When TiOsP2 (space group P21/m) is calculated with r2SCAN+rVV10, the mean atomic volume is 14.7 Å³ per atom.
When LiEuF3 (space group Pnma) is calculated with r²SCAN, the magnetization M is 1.40 μB/atom.
When AuTe2I (space group Pmma) is calculated with r²SCAN, the mean atomic volume is 31.9 Å³ per atom. Measurements on it find a volume of 30.24 Å³/atom (diffraction).
When TiAuB (space group P-3m1) is calculated with GGA-PBE, the magnetization M is 0.00 μB/atom.
We ran r²SCAN on LaAu2ZnGe (space group I4mm) and found that its mean atomic volume is 20.6 Å³ per atom.
We ran r2SCAN+rVV10 on Rb2TaAgPo4 (space group C2) and found that its mean atomic volume is 39.5 Å³ per atom.
When Ti2N2IBr (space group Pmmn) is calculated with rev-vdW-DF2, the volumetric mass density is 4.67 g/cc, the ΔE vs. competing phases is 17 meV/atom and the density of states at the Fermi level is 0.09 per eV per atom.
When TbMg8 (space group P-3m1) (nonmagnetic calculation) is calculated with GGA-PBE, the ΔEf is -0.01 eV atom⁻¹.
When Na2Mn3O7 (space group P-1) is calculated with r2SCAN+rVV10, the rigidity modulus is 40 GPa and the modulus of elasticity is 104 GPa.
We ran r²SCAN on Cu2GeO4 (space group I-42m) and found that its largest local moment is 0.67 μB, its saturation magnetisation μ_0M_s is 0.00 T and its min(E_non-FM) − EFM is -10 meV per magnetic atom. Measurements on Cu2GeO4 (I41/amd) find an ordered moment of 0.89 μB (for Cu, 2 K, neutron powder diffraction).
We ran HSE on ThSiO4 (space group I41/amd) and found that its mean atomic volume is 13.4 Å³ per atom. As measured, ThSiO4 (I41/amd) has a volume of 13.43 Å³/atom (diffraction).
When TlRu(SO4)2 (space group C2/m) is calculated with r²SCAN, the magnetization M is 0.00 μB/atom.